Calculated properties

Crystal, Symmetry, Theory, Result, experiment
orthorhombic Ga3 Lu3 Mg2 Zn1, "Amm2, #38", r2SCAN meta-GGA, volume 20 Å³/atom, -
CaZn2As2, P-3m1, HSEsol, volume 20 Å³/atom, volume = 21.03 Å³/atom (diffraction)
orthorhombic NaNO3 (sodium nitrate), "C2221, #20", r2SCAN meta-GGA, energy of formation -0.9 eV/atom, NaNO3 (R-3c): formation enthalpy = -111 kcal/mol (298 K)
Na3AlP2, Ibam, vdW-DF3-opt2, volume 22 Å³/atom, volume = 22.63 Å³/atom (diffraction)
tetragonal Ac2 Mn1 Ni1 O6, "P4/mmm, #123", r²SCAN+U, volume 12 Å³/atom, -
monoclinic Al1 Cl6 Ga1, "Cm, #8", r²SCAN+D4, energy of formation -1.6 eV/atom, -
Cd2AsP3, Pc, r²SCAN+rVV10, density 4.53 g/cm³; energy above competing phases 19 meV/atom; cohesive energy 2.87 eV/atom, -
triclinic Mg7 S10 Y2, "P-1, #2", HSE06 hybrid DFT, energy of formation -1.8 eV/atom, -
MnNi2Al3, P-3m1, r2SCAN meta-GGA, volume 13 Å³/atom, -
CsCl-type CsI, Pm-3m, G0W0 from r²SCAN (with r²SCAN's spin-orbit coupling added), calculated least direct gap by G0W0 with spin-orbit coupling 6.09 eV; calculated excess of the least direct gap over the band gap by G0W0 with spin-orbit coupling 0.00 eV, -
orthorhombic Cr1 O4 Ti1, "Pmmm, #47", r²SCAN+U, energy of formation -2.6 eV/atom, -
monoclinic VBr3 (vanadium(III) bromide), "C2/m, #12", r²SCAN+U+rVV10, volume 28 Å³/atom, -